Calculated properties

MgSiO$_{3}$ (magnesium metasilicate) in #12 was studied in GGA-PBEsol, where its mean nearest-neighbor distance d$_{NN}$(Si) equals 1.624 Å. Mg$_{2}$SnO$_{4}$ (magnesium orthostannate) in #55 was studied in SevenNet-0 (machine-learned potential), where its ΔH$_{f}$ equals -2.26 eV/atom. Within PBE0@PBE, a (110) slab of CsCl-type caesium iodide in #221 (15.9 Å film) is found to have a calculated band gap of 5.17 eV. In the lab, bulk CsI (Pm-3m) shows a band gap of 6.4 eV (host lattice of activated phosphor). Within PET-MAD-S 1.6 (machine-learned potential), a (010) slab of ordered MoGe$_{0.5}$Si$_{1.5}$ in #38 (6.8 Å film) is found to have a surface formation energy of 2.01 J/m2. Within PBEsol+D3(BJ), a neutral Sb vacancy (next to 1 Se and 5 Te) in a sheet of Sb4SeTe5 (20-atom cell, from the pure elements) (remark: doubtful) is found to have an energy of formation of 1.85 eV. Within PET-OMat-S (machine-learned potential), β1-Cu3Al in Fm-3m is found to have a volume of 12.4 Å3/atom. InGa3O6 in Cm was studied in GGA-PBE, where its length of lattice vector a equals 12.78 Å, its b equals 3.173 Å, its lattice parameter c equals 6.002 Å, its calculated density equals 5.878 g/cc, its mean distance to the closest neighbouring atom equals 1.908 Å and its β (conventional cell) equals 102.9 deg. A (0001) slab of In (indium metal) in #194 (5.4 Å film) was studied in PBEsol+SOC, where its DOS within ~0.2 eV of E$_{F}$ equals 0.679 states/eV per atom. ZrGeSi in #15 was studied in GGA-PBEsol, where its shortest interatomic distance d$_{min}$ equals 2.657 Å. NbNO in #109 was studied in HSE06@PBE, where its calculated band gap equals 2.47 eV. When NbNO (P21/c) is measured, the band gap is 2.1 eV (film). A (11$\bar{2}$0) slab of ZrSiC$_{2}$ in #160 (9.9 Å film) was studied in HSE, where its CBM depth below vacuum equals 2.51 eV. Within GGA-PBEsol, Lu$_{4}$O$_{3}$S$_{3}$ in #6 is found to have a volume of 17.4 Å3/atom. Within GGA-PBE, a (001) slab of Nb$_{2}$CN in #59 (6.3 Å film) is found to have a DOS within ~0.2 eV of E$_{F}$ of 0.542 states/eV per atom. In substituting for Ti (site 1 of 2) in HfWTi2O8 in Pmm2 (1 in 4) was studied in GGA-PBEsol, where its substitutional energy equals 3.92 eV. The (010) surface of CoNiGeSi in Pmc21 (11.7 Å film) was studied in GGA-PBEsol, where its DOS within ~0.2 eV of E$_{F}$ equals 0.361 states/eV per atom. A (010) slab of TiSi (titanium monosilicide) in #65 (8.4 Å film) was studied in GGA-PBE, where its surface formation energy equals 1.17 J/m2. RhSi in P21/c was studied in MS2, where its calculated band gap equals 0.00 eV. 4H-zinc(II) sulfide was studied in revPBE, where its calculated max. energy gap near E$_{F}$ equals 2.375 eV and its calculated HOMO-LUMO energy gap ΔE$_{HL}$ equals 2.375 eV. In experiments on it, the band gap is 3.85 eV (4H). The (001) surface of Hf2Au in I4/mmm (17.3 Å film) was studied in GGA-PBEsol, where its mean distance to the closest neighbouring atom equals 2.923 Å, its distance between the top and bottom atomic planes of the slab equals 15.13 Å and its shortest interatomic distance d$_{min}$ equals 2.913 Å. A (001) slab of α-Sr$_{2}$VO$_{4}$ (12.6 Å film) was studied in r²SCAN, where its surface formation energy equals 0.72 J/m2. Within GGA-PBE, a (001) slab of TiAu$_{2}$ in #139 (4.2 Å film) is found to have a magnetic moment per atom of 0.47 μ_B/atom. Within LDA, a (111)-oriented film of Ag (metallic silver) (about 9 Å thick, with Fe for the outermost Ag) is found to have a DOS within ~0.2 eV of E$_{F}$ of 1.471 states/eV per atom, a spin polarisation near the Fermi level of -77.26 % and a maximum local spin moment of 2.977 μ_B. Within PET-OMat-S+D3(BJ) (machine-learned potential), a sheet of InGaSe2 in P63mc (3 layers) is found to have an energy of cleavage of 0.31 J/m2. Co$_{3}$Re in #44 was studied in PET-OMat-S (machine-learned potential), where its B$_{0}$ equals 239 GPa. A neutral Al monovacancy in AlSb (aluminium antimonide) in #156 (under +1% of biaxial strain in the (0001) plane, 36-atom cell) was studied in PBE+D3 (remark: doubtful), where its total magnetic moment per cell equals 0.000 μ_B and its maximum local spin moment equals 0.000 μ_B. Substitutional Pb on the In site in AuInGa in #216 (1 in 8) was studied in PBEsol+D3(BJ) (remark: doubtful: it includes the strain energy of another functional's geometry), where its substitutional energy equals 0.49 eV. CrNbS$_{2}$Se$_{2}$ in #10 was studied in vdW-DF (remark: doubtful: it includes the strain energy of another functional's geometry), where its ΔH$_{f}$ equals -0.81 eV/atom. Within GGA-PBEsol, the (100) surface of SiO2 in Pna21 (5.1 Å film) is found to have an E$_{vac}$ − E$_{VBM}$ of 8.39 eV. Measurements on SiO2 (amorphous) find an ionisation energy of 9.4 eV. Within GGA-PBEsol, the (11-20) surface of AuAlTe2 in R3m (8.9 Å film) is found to have a mean distance to the closest neighbouring atom of 2.602 Å, a distance between the top and bottom atomic planes of the slab of 8.179 Å and a shortest interatomic distance d$_{min}$ of 2.571 Å. rock-salt tin(II) selenide was studied in HSE (remark: doubtful: the k-points may have missed a band edge, or a crossing of bands), where its calculated band gap equals 0.30 eV. In the lab, SnSe (α, Pnma) shows a band gap of 0.86 eV. Within GGA-PBE, a (100) slab of Ta$_{2}$O$_{5}$ (tantalum(V) oxide) in #59 (5.8 Å film) is found to have an E$_{vac}$ − E$_{VBM}$ of 6.07 eV. Within GGA-PBEsol, a (001) slab of InI (indium monoiodide) in #63 (7.0 Å film) is found to have a surface formation energy of 0.20 J/m2.